| crystal | space group | system | measured | theory | remark | result |
|---|---|---|---|---|---|---|
| W3MoS8 | P-6m2 | - | - | HSE06+SOC | - | Seebeck coefficient α at 600 K without doping -130 uV/K |
| YPd4Au3O12 | Im-3 | 197Au Mössbauer spectrum | - | r2SCAN | - | QS(Au) -1.67 mm/s; main component V_zz of the EFG tensor at Au -15.2 ×10²¹ V/m²; quadrupole asymmetry parameter for gold 0.48 |
| Cu3SbSe3 | #62 | using the r²SCAN-relaxed structure | band gap = 0.95 eV (powder, 295 K, optical absorption edge) | G0W0 from PBE | - | calculated energy gap 1.3 eV |
| CaB5O7F3 | #36 | evaluated at temperature T = 600 K | - | r2SCAN | - | a-axis κ_ph within one 100 nm crystallite 2.1 W m⁻¹ K⁻¹; κ_L ∥ b (within one 100 nm grain) 1.1 W m⁻¹ K⁻¹; intragrain lattice thermal conductivity along c for a grain size of 100 nm 2.1 W m⁻¹ K⁻¹ |
| Sn2ZnNa2S6 | #43 | - | - | r²SCAN+rVV10 | - | square root of the per-axis mean-square displacement (MSD) of Na at 298 K 0.212 Å; square root of the per-axis mean-square displacement (MSD) of Zn at 298 K 0.131 Å; square root of the per-axis mean-square displacement (MSD) of Sn at 298 K 0.122 Å; square root of the per-axis mean-square displacement (MSD) of S at 298 K 0.137 Å |
| IrCs2H4F10 | #14 | - | - | r2SCAN | - | bandgap calculated with spin–orbit coupling (SOC) 0.85 eV |
| Y4N2S3 | Pnnm | Cl on S's site, site 4g at 0.3 0.8 0 | - | r²SCAN with HSE06 band edges | further charges may be stable | donor level (+/0) above E_v 2.08 eV |
| Ce2GeNbN5 | #36 | - | - | r2SCAN | - | mean Bader basin volume V_Bader of Ce 16.3 Å3; mean Bader basin volume V_Bader of Ge 8.8 Å3; mean Bader basin volume V_Bader of Nb 10.5 Å3; mean Bader basin volume V_Bader of N 12.9 Å3 |
| EuSi7N10 | #7 | - | - | r²SCAN+U | - | Curie temp. 0.44 K; T_MF 0.61 K; θ_CW 0.61 K; spin-wave bandwidth 0.089 meV; magnon stiffness 0.27 meV Å²; exchange stiffness constant A_ex 0.00 pJ/m |
| Sr2AlSbTe5 | Cmc21 | - | - | r²SCAN+rVV10 | - | Sr a-axis RMS displacement at 298 K 0.107 Å; rms displacement u_rms of Sr along [010] at T = 298 K 0.138 Å; 298 K rms displacement ⟨u_c²⟩^(1/2) of strontium atoms 0.141 Å; Al a-axis RMS displacement at 298 K 0.105 Å; rms displacement u_rms of Al along [010] at T = 298 K 0.118 Å; 298 K rms displacement ⟨u_c²⟩^(1/2) of aluminum atoms 0.117 Å |
| CuTe on GaN(000-1) | - | - | - | r2SCAN | - | interface energy 1.18 J/m2 |
| B-ditantalum pentoxide | - | substitutional vanadium on the Ta site | - | DD-RSH-CAM | - | acceptor level (0/−) above E_v 2.27 eV; acceptor level (0/−) below E_c 3.45 eV; double acceptor level (−/2−) above E_v 3.35 eV; double acceptor level (−/2−) below E_c 2.37 eV |
| Sc3NiAu2Zn3 | P-62m | 197Au Mössbauer spectrum | - | r2SCAN | - | QS(Au) 1.42 mm/s; main component V_zz of the EFG tensor at Au 13.4 ×10²¹ V/m²; quadrupole asymmetry parameter for gold 0.00 |
| Pna21 CdP2(100) on P4/nmm BiOF(001) | - | - | - | r²SCAN+rVV10 with HSE06 band edges | this method missed its lab check | electron barrier from BiOF into CdP2 0.95 eV |
| LaCo | R-3m | - | - | r²SCAN+rVV10 | - | 44 component of the elastic stiffness tensor in Voigt notation 15.5 GPa; 14 component of the elastic stiffness tensor in Voigt notation 4.4 GPa |
| beryllium diphosphide (BeP2) | #92 | - | - | r²SCAN+SOC | - | S_a (undoped, 900 K) -68 uV/K |
| MnSrSbO6 | #149 | - | - | HSE06 | - | maximum magnitude of the atomic-sphere moment μ(Mn) 2.61 μ_B; maximum magnitude of the atomic-sphere moment μ(O) 0.46 μ_B |
| CuIr2YB | #123 | 193Ir Mössbauer spectroscopy | - | r2SCAN | - | QS(Ir) 4.02 mm/s; main component V_zz of the EFG tensor at Ir 23.7 ×10²¹ V/m²; quadrupole asymmetry parameter for iridium 0.79 |
| HfTiCu4 | Cmmm | - | - | r2SCAN | - | θ_CW 46 K; speed of the fastest magnons 25 km s⁻¹ |
| RhCrV3 | #12 | - | - | r²SCAN+SOC | - | Cr orbital magnetic moment (spin quantization axis along [−0.21 0 1]) -0.003 μ_B; Cr orbital magnetic moment (spin quantization axis along [0.62 0 1]) -0.009 μ_B |
| BeIr5Mg2B2 | #127 | - | - | r2SCAN | - | hyperbolic bandwidth 0.00 eV |
| BaFeB | P4/nmm | - | - | r²SCAN+rVV10 | - | main component V_zz of the EFG tensor at Ba -22.0 ×10²¹ V/m²; quadrupole asymmetry parameter for barium 0.00; Ba quadrupolar coupling magnitude 125 MHz; highest zero-field quadrupole resonance frequency of the Ba nuclei 62.7 MHz; main component V_zz of the EFG tensor at Fe 6.00 ×10²¹ V/m²; quadrupole asymmetry parameter for iron 0.00 |
| WO3(001) with a Bi2Te3(0001) overlayer | - | - | - | r²SCAN+rVV10 | - | interface dipole -1.38 eV |
| IrMgSr | #62 | 193Ir Mössbauer spectroscopy | - | r2SCAN | - | QS(Ir) -1.77 mm/s; main component V_zz of the EFG tensor at Ir -11.4 ×10²¹ V/m²; quadrupole asymmetry parameter for iridium 0.12 |